Q: What does the Hubbard-I limit (on PBEsol, with multiplets scaled to measurement) give for Ir2Sm2Li in Immm?
A: The E(empty 4f) − EF is 1.52 eV and the lanthanide valence in the Hubbard-I approximation is 3.